[r²SCAN+U] Fe3O2(BO3) (P2/m, monoclinic): volume per atom = 10.0 A^3/atom [experiment: volume = 9.95 Å³/atom (diffraction)]
[r²SCAN+rVV10] Ba2MgGa (R3m, rhombohedral): volume per atom = 42.7 A^3/atom
[DFT (r2SCAN)] orthorhombic SrCuO2: volume per atom = 14.2 A^3/atom
[r²SCAN+rVV10] BS2 (P21/c, monoclinic): volume per atom = 20.3 A^3/atom
[DFT (r2SCAN)] Nd2AuP2O (C2/m): volume per atom = 20.2 A^3/atom [experiment: volume = 19.65 Å³/atom (293 K, diffraction)]
[DFT (r2SCAN)] SrHf0.75Zr0.25O3 (I4/mcm, tetragonal), random-alloy phase (remark: The cell didn't keep the structure that is given, since the atoms of one kind of site moved 0.34 Å together, so its values are those of a distorted form): volume per atom = 13.7 A^3/atom
[DFT (r2SCAN)] Y3CuO6 (P-1, triclinic): volume per atom = 12.9 A^3/atom
[r²SCAN+rVV10] GaSe0.625S0.375 (P63/mmc, hexagonal), random-alloy phase: volume per atom = 23.5 A^3/atom
[r²SCAN+rVV10] Hg0.109Mg0.891S (F-43m), random alloy: volume per atom = 22.8 A^3/atom
[r²SCAN+rVV10] ZrS1.744O0.256 (P-3m1, trigonal), random-alloy phase: volume per atom = 22.2 A^3/atom
[DFT (r2SCAN)] Sc5Mg4Pd2 (Pbam, orthorhombic): volume per atom = 21.4 A^3/atom
[r²SCAN+rVV10] YbPtBi (F-43m): volume per atom = 24.7 A^3/atom